Computed values

Crystal & Space group & Case & measured & Theory & Remark & Result \\
\hline
Ba$_2$RuInO$_6$ (barium ruthenium indium oxide) & #225 & - & - & vdW-DF2 & not the ground state & maximum local spin moment 1.915 Bohr magnetons \\
Zr-Au-Ga compound ZrAuGa & #62 & (010) surface, 8.0 Å film & - & PET-OMat-S (machine-learned potential) & - & surface energy γ 1.52 J/m2 \\
kesterite copper zinc germanium sulfide & I-4, #82 & substitutional Rh impurity at the Ge site (Rh_Ge), substitution level 1/4 & - & DFT-r2SCAN & - & substitutional energy 1.11 eV \\
Ba2 Bi1 O6 Ta1 & No. 148 & bismuth-site iridium, substitution level 1/4 & Ba2 Bi1 O6 Ta1 (R-3): band gap = 3.2 eV (film, 40 nm, optical absorption) & DFT-HSE06 & - & calculated maximum gap around the Fermi energy 2.680 eV; calculated E$_{LUMO}$ − E$_{HOMO}$ 2.680 eV \\
CuSnSb (copper tin antimonide) & #156 & - & - & DFT (LDA) & - & density of states within about 0.4 eV of the Fermi energy 0.422 states/eV per atom \\
ScMnGe (scandium manganese germanide) & #129 & (001) surface, 13.4 Å film & - & DFT (LDA) & - & WF 3.44 eV \\
Ti$_{12}$AlCd$_3$P$_2$ (titanium aluminum cadmium phosphide) & #174 & - & - & DFT-PBEsol & - & density of states within about 0.4 eV of the Fermi energy 1.270 states/eV per atom; Ti$_6$Cd$_2$P–Ti$_6$Al$_2$P mixing energy (P-62m endmembers as reference) 6.246 meV per atom \\
Pt$_5$Ge (platinum germanide) & #12 & (110) surface, 13.4 Å film & - & HSEsol & - & WF 5.55 eV \\
Zr2V3Al & R-3m & Si substituting for Al, 1 in 4 & - & DFT-r2SCAN & - & substitutional energy -1.11 eV \\
In$_2$Al$_2$NP$_3$(11-20) surface & #156 & 5.8 Å film & - & DFT-HSE06 & - & E$_{vac}$ − E$_{VBM}$ 5.89 eV \\
Mn2Bi3 & - & (0001) film, about 9 Å thick, with Ti for the outermost Mn & - & DFT-r2SCAN & doubtful & WF 3.51 eV \\
V-Mn-Ru compound V$_5$MnRu$_4$ & #123 & - & - & BEEF-vdW & doubtful: it includes the strain energy of another functional's geometry & heat of formation -0.24 eV/atom \\
rutile-type IrO$_2$(101) surface & - & 10.3 Å film & - & DFT-PBEsol & - & WF 5.26 eV \\
In3GaAs4 & Amm2 & - & In0.75Ga0.25As (alloy, F-43m): band gap = 0.57 eV (12 K, band-to-band photoluminescence peak) & HISS+SOC & - & calculated band-gap energy 0.89 eV \\
RbGaBr$_6$ (rubidium gallium bromide) & #1 & point defect Te$_\text{Br}$ (site 3 of 6), 1 in 18 & - & DFT-HSE06 & doubtful & calculated maximum gap around the Fermi energy 1.323 eV \\
Ta$_2$W$_3$S$_8$Se$_2$ & #8 & freestanding sheet, 1 layer & - & HSE06+D3(BJ) & - & E$_{vac}$ − E$_{VBM}$ 6.04 eV \\
LaRu$_2$Si$_2$N(100) surface & #139 & 6.1 Å film & - & DFT-PBEsol & - & density of states within about 0.2 eV of the Fermi energy 0.501 states/eV per atom \\
BaCuBSe$_3$(100) surface & #12 & 15.4 Å film & - & HSE12s+SOC & doubtful: the cells may differ in a second way, such as a distortion that only some of them made, so their differences needn't come from the stated change & calculated smallest valence-to-conduction band gap at the same k-point 1.330 eV \\
W-Rh-Zn compound W$_4$Rh$_5$Zn & #123 & (101) surface, 5.4 Å film & - & DFT-HSE06 & - & calculated band-gap energy 0.00 eV \\
beta-GaSe & #194 & point defect Co$_\text{Se}$, 1 in 16 & - & r2SCAN+D3(BJ) & - & substitutional energy 4.27 eV \\
Ca-Mg-Rh compound Ca$_2$MgRh$_3$ & #194 & (10-10) surface, 9.5 Å film & - & DFT-HSE06 & - & WF 2.92 eV \\
VNi$_6$Ge$_6$ (vanadium nickel germanide) & #191 & (10-11) surface, 3.8 Å film & - & r2SCAN+rVV10 & - & density of states within about 0.2 eV of the Fermi energy 0.655 states/eV per atom; near-E$_F$ spin polarization 10.33 %; maximum local spin moment 2.540 Bohr magnetons \\
Mn-Fe-Pt-Al compound Mn$_3$FePt$_2$Al$_6$ & #107 & - & - & DFT-PBEsol & - & ρ 8.406 g/cm3; average nearest-neighbor distance ⟨d$_{NN}$⟩ 2.510 angstrom; lattice parameter along the a axis 4.193 angstrom; c 17.37 angstrom; average nearest-neighbor distance around Fe (CN = 14) 2.678 angstrom; average nearest-neighbor distance around Mn (CN = 14) 2.690 angstrom \\
Sr2MgIr4Sb3 & C222 & Pt substituting for Ir (site 1 of 3), 1 in 12 & - & DFT-r2SCAN & - & lattice parameter along the a axis 6.234 angstrom; lattice constant b 6.215 angstrom; c 11.12 angstrom; average distance from the impurity site to the 4 nearest atoms 2.687 angstrom; relative change in volume per atom 0.501 % \\
Ca$_2$SnSe$_4$ (calcium tin selenide) & #55 & (010) surface, 17.5 Å film & - & PBEsol+D3 & doubtful: it includes the strain energy of another functional's geometry & surface energy γ 0.84 J/m2 \\
LaSbO$_4$ & #15 & point defect Sr$_\text{La}$, 1 in 8 & - & DFT-r2SCAN & - & substitutional energy 4.19 eV \\
ZrCd3 & Pm-3m & (111) surface, 10.0 Å film & - & TM & doubtful & density of states within about 0.2 eV of the Fermi energy 0.844 states/eV per atom \\
V$_2$CrS$_6$ (vanadium chromium sulfide) & #12 & freestanding sheet, 2 layers & - & GAM & doubtful: the cells may differ in a second way, such as a distortion that only some of them made, so their differences needn't come from the stated change & magnetic moment 0.45 μB per atom \\
Ru3Ni3GeSi2 & P-62m & - & - & DFT-r2SCAN & - & volume per atom 12.1 Å³/atom \\
Au$_5$Cu$_4$Ge (gold copper germanide) & #123 & (110) surface, 8.8 Å film & - & PET-OMat-S (machine-learned potential) & - & surface energy γ 0.86 J/m2 \\
Ti-Mn-Ir-Sn compound TiMnIrSn & #216 & - & - & r2SCAN+rVV10 & - & direction-averaged hole mass m$_h$ (harmonic mean) 0.359 mₑ \\
In3Se & R-3m & - & - & DFT-r2SCAN & - & lattice parameter along the a axis 3.980 angstrom; c 23.42 angstrom; ρ 6.566 g/cm3; average nearest-neighbor distance ⟨d$_{NN}$⟩ 2.969 angstrom; minimum interatomic distance 2.921 angstrom \\